DFT results

Task: estimate the hybrid DFT (HSE06) result for a neutral Mo vacancy (VMo) in TiNbMo2N4 (space group #187) (32-atom simulation cell, with respect to the elemental phases) (remark: doubtful: it includes the strain energy of another functional's geometry).
Answer: defect formation energy 2.19 eV

Task: estimate the DFT (r2SCAN) result for Ta5Mo4Pt(101) surface (space group #123) (9.5 Å thin film).
Answer: surface energy 3.19 J/m2

Task: estimate the HSE03 result for Sn replacing Ge (SnGe) (next to 3 Ir) in Mg4IrPdGe2 (space group #187) (12.5% Sn-doped).
Answer: density of states within about 0.4 eV of the Fermi level 0.174 states/eV per atom

Task: estimate the r2SCAN+SOC result for the (10-10) surface of ScZr2N3 (space group P-3m1) (8.3 Å film) (remark: doubtful: it includes the strain energy of another functional's geometry).
Answer: surface energy 3.15 J/m2

Task: estimate the rVV10 result for In7GaSe5S3 (space group #6).
Answer: energy of formation -0.53 eV/atom

Q: What does optPBE-vdW give for CuSiO3 (space group Pmma) (remark: not the ground state)?
A: The calculated widest gap near the Fermi level is 1.760 eV and the calculated gap between filled and empty levels is 0.382 eV.
When CuSiO3 (dehydrated dioptase, R-3) is measured, the band gap is 3.52 eV (powder, 300 K, UV-VIS reflectance).

Task: estimate the DFT (r2SCAN) result for a neutral Sc vacancy (VSc) (6-fold site) in Sc3GeN2 (space group #194) (36-atom simulation cell).
Answer: mean outward shift of the defect site's first shell of neighbours 0.165 Å and largest shift of a host atom 0.167 Å

Q: What does DFT (r2SCAN) give for the (100) surface of Fr2AgAuCl6 (space group I4/mmm) (10.9 Å film)?
A: The surface energy is 0.16 J/m2.

Task: estimate the rVV10 result for MnS2O6F2 (manganese(II) fluorosulfate) (space group #147).
Answer: energy of formation -1.56 eV/atom

Task: estimate the hybrid DFT (HSE06) result for Pd5Sn(110) surface (space group #67) (4.5 Å thin film) (remark: doubtful: it includes the strain energy of another functional's geometry).
Answer: surface energy 1.27 J/m2

Task: estimate the r2SCAN+D3(BJ) result for a freestanding sheet of HfSn3S4Se4 (space group #8) (2 monolayers).
Answer: cleavage energy 0.31 J/m2

Task: estimate the hybrid DFT (HSE06) result for a (001)-oriented surface of LaSe2 (lanthanum diselenide) (space group #14) (16.8 Å thin film).
Answer: ionization energy 5.13 eV